Calculated properties

GeSi5V3 (C2) | PBEsol | average volume per atom: 12.8 Å³/atom
Ag3Ti2 (P4/nmm) | r²SCAN | average volume per atom: 16.9 Å³/atom
Cu2GaRhSc4 (R-3m) | PET-OMat-S (machine-learned potential) | average volume per atom: 17.6 Å³/atom
IrO2 (P42/mnm) | r²SCAN | average volume per atom: 10.6 Å³/atom [measured: volume 10.68 Å³/atom (diffraction)]
Cs2LiNaSeTe (I2_12_12_1) | r²SCAN | average volume per atom: 35.2 Å³/atom
TiMoPd (P4/nmm) | r2SCAN-L | average volume per atom: 15.7 Å³/atom
Ba4RhAu (P4/mmm) | PET-OMat-S (machine-learned potential) | average volume per atom: 40.4 Å³/atom
GaAl4N5 (I4/m) | LDA | average volume per atom: 8.3 Å³/atom
Al4NiPt7 (Pm) | PBEsol | average volume per atom: 14.1 Å³/atom
Cd4HgSTe4 (I-4) | r²SCAN | average volume per atom: 33.1 Å³/atom
pyrochlore In2Ir2O7 | PET-OMat-S (machine-learned potential) | average volume per atom: 11.9 Å³/atom
Cd3PbSSe2Te (Fmm2) | r²SCAN | average volume per atom: 31.8 Å³/atom
Ag8Sc (I4/mmm) | BLYP | average volume per atom: 19.4 Å³/atom
C4Mo3Ta3 (P4mm) | PET-OMat-S (machine-learned potential) | average volume per atom: 12.3 Å³/atom
Sc8Se7Te (C2/m) | PBEsol | average volume per atom: 20.4 Å³/atom
Ag5Al4 (I4/mmm) | PET-OMat-S (machine-learned potential) | average volume per atom: 16.9 Å³/atom